First-principles data

Calculations on lithium metavanadate [Pbcn] with DFT (r2SCAN) yield an electronic permittivity of 3.61, a lowest optical vibration at Γ of -62 cm⁻¹ and a highest vibration at Γ, with the longitudinal shift of 1047 cm⁻¹. With DFT (r2SCAN), we obtain for In2WN4 [Fd-3m] a computed least direct gap of 2.44 eV. With r2SCAN+rVV10, we obtain for Na₃MgBiSe [Cc] a net magnetic moment of 0.00 μB/atom. With hybrid DFT (HSE06), we obtain for Ba2AgInP2H2 [Pmna] a frequency of the strongest infrared line in HSE06 of 833 cm⁻¹, a strength of the strongest infrared line in HSE06 of 5236 km/mol per formula unit, a strength per volume of all the infrared lines in HSE06 of 71.90 km/mol per Å³, a share of the strongest infrared line in the strength of all, in HSE06 of 41 % and a highest vibration at Γ, without the longitudinal shift, in HSE06 of 877 cm⁻¹. With r2SCAN+rVV10, we obtain for GaAl3P4 [Cm] a shear modulus of 51 GPa and a Young's modulus of 129 GPa. Calculations on CrB-type manganese monoboride with DFT (r2SCAN) yield a density of 6.54 g/cm³, an energy above competing phases of 11 meV/atom, a cohesive energy of 5.17 eV/atom and a states at Fermi level of 0.31 per eV per atom. Experiment gives MnB (Pnma) a density of 6.2 g/cm³ (288 K). Calculations on MgZn₂Se₂S [P3m1] with DFT (r2SCAN) yield a density of 4.20 g/cm³, an energy above competing phases of 18 meV/atom and a cohesive energy of 3.22 eV/atom. Calculations on Cu3Mg2TaO6 [C2/m] with DFT (r2SCAN) yield a net magnetic moment of 0.00 μB/atom. Calculations on vanadium trifluoride oxide [I4₁/a] with DFT (r2SCAN) yield a shear modulus of 13 GPa and a Young's modulus of 30 GPa. With r2SCAN+U, we obtain for Mn₁₅FeO₃₂(NO₂) [P1] a formation energy of -1.70 eV/atom. With r2SCAN+rVV10, we obtain for Sr2Hg4Nb3O10 [Cmmm] a contrast of the reflectance between polarisations at 633 nm of 33 points. Calculations on SrWO₂N (101) [Pmma] with DFT (r2SCAN) yield a surface energy of 1.44 J/m2. With DFT (r2SCAN), we obtain for NiGe₄As₂ (011) [Pnma] (treated as non-magnetic) a work function of 4.74 eV. With hybrid DFT (HSE06), we obtain for La₂YAlTe₆ [Cmc2₁] a computed least direct gap of 1.76 eV. With hybrid DFT (HSE06), we obtain for Ba₂HfNbO₅N [P4mm] a volume of 14.3 Å³/atom. With r2SCAN+rVV10, we obtain for mercury(II) telluride [F4̄3m] a width of the hyperbolic range of photon energy of 0.00 eV, a chroma C* of 7, a lightness L* of 68, a redness a* of 1, a yellowness b* of 7 and a share of sunlight that a flat surface absorbs of 64 %. With HSEsol, we obtain for CaAlO(BO3) [Ccc2] a volume of 12.7 Å³/atom. As measured, it has a volume of 12.89 Å³/atom (diffraction). With DFT (r2SCAN), we obtain for K₂LiVO₄ [P2₁] a net magnetic moment of 0.00 μB/atom. Calculations on Y₂ZnS₄ thiospinel with r2SCAN+rVV10 yield a shear modulus of 32 GPa and a Young's modulus of 83 GPa. Calculations on Ti₃RuO₈ [P2/m] with r2SCAN+U yield a largest atomic moment of 1.06 μB, a magnetisation of 0.00 T and a lead of parallel spins over the best other order of -94 meV per magnetic atom. With DFT (r2SCAN), we obtain for AlSnAsO₆ [P312] (temperature: 300) a lattice thermal conductivity in its best direction at 300 K by the Boltzmann equation in r2SCAN of 31.54 W/(m K), a mean lattice thermal conductivity with one isotope of each element at 300 K by the Boltzmann equation in r2SCAN of 30.38 W/(m K), a share of the heat-carrying phonons' scattering that is by four-phonon collisions at 300 K by the Boltzmann equation in r2SCAN of 1.9 %, a free path beyond which half of the heat is carried at 300 K by the Boltzmann equation in r2SCAN of 97.1 nm, a lattice thermal conductivity along a at 300 K by the Boltzmann equation in r2SCAN of 28.65 W/(m K) and a lattice thermal conductivity along b at 300 K by the Boltzmann equation in r2SCAN of 28.65 W/(m K). Calculations on GeV₂O₄ [Fd3̄m] with r2SCAN+U yield a largest atomic moment of 2.16 μB, a magnetisation of 0.00 T and a lead of parallel spins over the best other order of -277 meV per magnetic atom. Calculations on Lu2O2(O2) [P-3m1] with hybrid DFT (HSE06) yield a computed band gap of 4.88 eV. With r2SCANh, we obtain for Na3AgAu2Se3 [Pnma] a static dielectric constant of 8.8.